Computed values

Measurements on bulk Li2O (Fm-3m) find an optical gap of 6.6 eV (optical absorption).
Task: estimate the GW (G0W0 from r²SCAN) result for Li$_{2}$O(001) surface (P4$_{2}$/mnm) (d$_{slab}$ = 18.4 Å) (remark: doubtful).
Answer: theoretical band gap 5.57 eV

Q: What does r²SCAN+rVV10 give for YCa$_{4}$Se$_{5}$ (I4/m)?
A: The theoretical band gap is 0.00 eV.

Task: estimate the HSE06 hybrid DFT result for Zr$_{2}$N(001) surface (I4$_{1}$/amd) (d$_{slab}$ = 4.8 Å).
Answer: theoretical band gap 0.00 eV

Task: estimate the DSH result for Cd$_{2}$Cu$_{2}$Cs$_{2}$SeS$_{3}$ (Cm).
Answer: theoretical band gap 3.97 eV

Task: estimate the DFT (PBEsol) result for Ir2CoAl4 (R-3m).
Answer: theoretical band gap 0.00 eV

Q: What does vdW-DF-cx give for Zn$_{4}$HgS$_{3}$Se$_{2}$ (Imm2)?
A: The theoretical band gap is 1.06 eV.

Task: estimate the HSE06 hybrid DFT result for V$_{2}$Ti$_{2}$C$_{3}$N(11-20) surface (R-3m) (d$_{slab}$ = 4.4 Å).
Answer: theoretical band gap 0.00 eV

Q: What does EV93 give for BiRuSc$_{2}$ (P4/mmm)?
A: The theoretical band gap is 0.00 eV.